Simulation summary

[DFT (PBEsol)] ZnCdMg2Se4 (P3m1, trigonal): lowest zone-center optical phonon frequency (negative if imaginary) = 29.47 1/cm
[DFT (PBEsol)] GaAuTe2 (I-42d, tetragonal) (remark: without LO-TO splitting): top zone-centre optical mode = 198 1/cm
[WC] HgMoO4 (C2/c): mean atomic volume = 13.2 A^3/atom; vs experimental value: volume = 13.58 Å³/atom (diffraction)
[hybrid DFT (HSE06)] MoNb4 (I4/m, tetragonal) (remark: without LO-TO splitting): top zone-centre optical mode = 223 1/cm
[DFT-LDA] Al2NP (R3m, rhombohedral), biaxially strained by -1.5% in the (0001) plane: mean atomic volume = 14.3 A^3/atom
[optB86b-vdW] Li3Cr2MoO6 (C2/m) (remark: doubtful): largest local spin magnetic moment μ_spin = 2.466 μB
[SOGGA11] AlGaNP (P3m1, trigonal), uniaxial strain ε = -2.25% along [11-20] (remark: without LO-TO splitting): top zone-centre optical mode = 707 1/cm
[hybrid DFT (HSE06)] SrBa2S3 (Immm, orthorhombic): unit-cell parameter a = 4.436 angstrom, b = 6.303 angstrom, cell parameter along the c axis = 13.35 angstrom, ρ_calc = 4.079 g/cc, average distance from each atom to its closest neighbor = 3.103 angstrom
[DFT (PBEsol)] Gd6TeO12 (R-3, rhombohedral) (remark: without LO-TO splitting): top zone-centre optical mode = 661 1/cm
[DFT (r2SCAN)] Cr3Al (Pm-3n): mean atomic volume = 11.9 A^3/atom
[DFT (PBEsol)] TiCu3 (Pm-3m): E_form = 0.12 eV per atom
[TASK] silver tungsten sulfide (Ag2WS4) (I-42m, tetragonal): calculated minimum direct band gap = 1.989 eV